Computed values

We ran r2SCAN+rVV10 on a (001)-oriented surface of monoclinic sodium tin sulfide (Na$_{2}$Sn$_{2}$S$_{3}$) (space group C2/m) and found that its surface energy γ is 0.15 J m-2. We ran r²SCAN on rhombohedral NaBeAsO$_{4}$ (space group R3) and found that its average volume per atom is 12.1 Å3/atom. We ran r²SCAN on tetragonal hafnium iron germanide (Hf$_{4}$Fe$_{4}$Ge$_{7}$) (space group I4/mmm) and found that its magnetic moment is 0.00 μB per atom. When monoclinic KAl$_{3}$Si$_{3}$O$_{10}$(OH)$_{2}$ (space group Cc) is calculated with r²SCAN, the magnetic moment is 0.00 μB per atom. We ran r²SCAN on monoclinic zirconium selenide (Zr$_{2}$Se$_{3}$) (space group C2/m) and found that its calculated band-gap energy is 0.00 eV. We ran HSE06 on HfV2O6 (space group Pbcn) (remark: the magnetic order is undecided) and found that its largest atom-resolved magnetic moment is 0.75 μB, its saturation magnetic polarisation J$_{s}$ is 0.26 T and its energy gain of the FM state over the most stable alternative spin configuration is 0.0 meV per magnetic atom. When the (01-13) surface of Zr2CoCuSn2 (space group P3m1) is calculated with r²SCAN, the surface energy γ is 1.68 J m-2. When rhombohedral yttrium molybdenum nitride (YMoN$_{3}$) (space group R3c) is calculated with r²SCAN, the ρ is 6.08 g/cm3, the E$_{hull}$ (compound itself excluded from the hull) is 63 meV/atom and the cohesive energy is 5.88 eV atom⁻¹. We ran r2SCAN+rVV10 on orthorhombic intermetallic Na$_{2}$TlBi (space group Pmmn) and found that its average volume per atom is 27.5 Å3/atom. We ran r²SCAN on a (301)-oriented surface of tetragonal intermetallic Ta$_{2}$Be (space group I4/mcm) and found that its surface energy γ is 3.12 J m-2. When a (11-2)-oriented surface of triclinic intermetallic Na$_{13}$Pb$_{2}$ (space group P-1) is calculated with r²SCAN, the WF is 2.91 eV. We ran AFQMC on cohesion (with the RPA's size correction) on Ag3K2RbSb2 (space group R-3m) and found that its AFQMC atomization energy per atom is 2.486 eV atom⁻¹ and its correlation fraction of the cohesive energy (E$_{coh}$^corr/E$_{coh}$) is 59 %. When BaSr4O5 (space group C2/m) is calculated with G0W0 from r2SCAN, the calculated smallest vertical QP gap minus fundamental QP gap (G₀W₀ without e–h interaction) is 0.05 eV. When orthorhombic hafnium sulfide (Hf$_{3}$S$_{4}$) (space group Cmmm) is calculated with r²SCAN, the shear modulus G is 54 GPa and the Young's modulus of elasticity is 140 GPa. We ran r²SCAN on a (102)-oriented surface of tetragonal intermetallic Mn$_{2}$FeGa$_{3}$ (space group P4/mmm) and found that its WF is 4.39 eV. We ran r²SCAN on trigonal LiAsTeO$_{6}$ (space group P312) and found that its magnetic moment is 0.00 μB per atom. When orthorhombic SrTeO$_{4}$ (space group Pbcn) is calculated with r²SCAN, the ΔE$_{f}$ is -1.99 eV atom⁻¹. We ran revTPSS on cubic strontium cobalt arsenide (SrCo$_{4}$As$_{12}$) (space group Im-3) and found that its ΔE$_{f}$ is -0.40 eV atom⁻¹. We ran HSE06 on zinc-blende MgTe and found that its calculated direct band gap is 3.27 eV. In experiments on it, the band gap is 3.5 eV (quoted in the Experimental column of Table 1). When cubic intermetallic TaMn (space group Pm-3m) is calculated with r²SCAN, the average volume per atom is 14.1 Å3/atom. We ran r²SCAN on hexagonal intermetallic Nb$_{2}$Co$_{3}$Ga (space group P6$_{3}$/mmc) and found that its average volume per atom is 13.7 Å3/atom. When monoclinic FeSiB (space group C2/m) is calculated with r²SCAN, the largest atom-resolved magnetic moment is 1.08 μB, the saturation magnetic polarisation J$_{s}$ is 0.00 T, the absolute spin polarisation at the Fermi level is 0.00 % and the energy gain of the FM state over the most stable alternative spin configuration is -43 meV per magnetic atom. We ran r²SCAN on monoclinic calcium praseodymium nickel oxide (CaPrNi$_{2}$O$_{6}$) (space group P2$_{1}$/m) (remark: 4f moments left out) and found that its largest atom-resolved magnetic moment is 0.63 μB, its saturation magnetic polarisation J$_{s}$ is 0.11 T, its absolute spin polarisation at the Fermi level is 100 % and its energy gain of the FM state over the most stable alternative spin configuration is 24 meV per magnetic atom. We ran r2SCAN+U on orthorhombic Ni$_{2}$Ge$_{3}$O$_{8}$ (space group Cmce) and found that its largest atom-resolved magnetic moment is 1.68 μB, its saturation magnetic polarisation J$_{s}$ is 0.00 T and its energy gain of the FM state over the most stable alternative spin configuration is -6 meV per magnetic atom.